With GGA-PBEsol, we obtain for hcp Cd a resistivity times mean free path, ρλ (in the basal plane) of 12.60 10⁻¹⁶ Ω m² and a resistivity times mean free path, ρλ (along c) of 10.64 10⁻¹⁶ Ω m².

With GGA-PBEsol, we obtain for tetragonal Li2CaPbO4 (lithium calcium lead oxide) in No. 121 a mean electron effective mass of 0.53 electron masses.

With AM05, we obtain for CdTe in P63/mmc a density of states within about 0.2 eV of the Fermi level of 0.253 states/eV per atom, a mean Fermi velocity of 4.605 10⁵ m/s and an energy relative to the zinc blende structure of 186.7 meV/atom.

As measured, unstrained Li3As (Na3As type, P63/mmc) has a = 4.39, c = 7.81 Å. As measured, unstrained Li3As (hexagonal, P63/mmc) has a density of 2.42 g/cm³ (calculated density). With GGA-PBEsol, we obtain for hexagonal Li3As (lithium arsenide) in No. 194 (+2% uniaxial deformation along [0001]) a lattice constant a of 4.354 Å, a lattice constant c of 7.933 Å, a density of 2.441 g/cm³, a mean distance to the nearest neighbour of 2.566 Å, a shortest distance from Li to its first shell of neighbours of 2.514 Å and a longest distance from Li to its first shell of neighbours of 2.853 Å.

When unstrained HfN (Fm-3m) is measured, the volume is 11.53 Å³/atom (diffraction). Calculations on rock-salt HfN in No. 225 (+0.8% uniaxial deformation along [110]) with GGA-PBE yield a volume of 11.7 Å³ per atom.

Experimentally, unstrained SrSe (NaCl type, Fm-3m) has an optical gap of 3.73 eV (300 K, absorption edge). Calculations on rock-salt SrSe in No. 225 (+4.5% [001]/[110] shear strain) with GW (G₀W₀@PBEsol) yield a calculated band gap of 3.31 eV.

With PET-OMAD-S (machine-learned potential), we obtain for periclase (MgO) (biaxially strained by +2.4% in the (001) plane) an energy relative to the unstrained cell of 9.990 meV/atom and a mean in-plane stress, positive in tension of 6.657 GPa.

With GGA-PBEsol, we obtain for antifluorite K2Se in Fm-3m a shear modulus (Hill average) of 8.79 GPa, a Young's modulus (Hill average) of 22.58 GPa, an elastic constant C11 of 30.90 GPa, an elastic constant C12 of 10.82 GPa and an elastic constant C44 of 8.04 GPa.

Calculations on B1 SrTe with PET-OMat-S (machine-learned potential) yield a volume of 38.0 Å³ per atom.

With BLYP, we obtain for HfSiS4 in I41/amd a mean electron effective mass of 0.36 electron masses.

In the lab, ZrC (Fm-3m) at ambient pressure shows a zone-centre TO phonon of 13 THz, or 434 cm⁻¹ (zone-centre optical mode, TO and LO not distinguished). With PET-OMAD-S (machine-learned potential), we obtain for rock-salt ZrC in Fm-3m (at 12 GPa) (remark: without LO-TO splitting) a highest zone-center phonon frequency of 464 cm⁻¹.

Calculations on CaC2 in I4/mmm with GGA-PBEsol yield an elastic constant C11 of 104.3 GPa, an elastic constant C12 of 31.89 GPa, an elastic constant C13 of 16.97 GPa, an elastic constant C33 of 249.9 GPa and an elastic constant C44 of -2.11 GPa.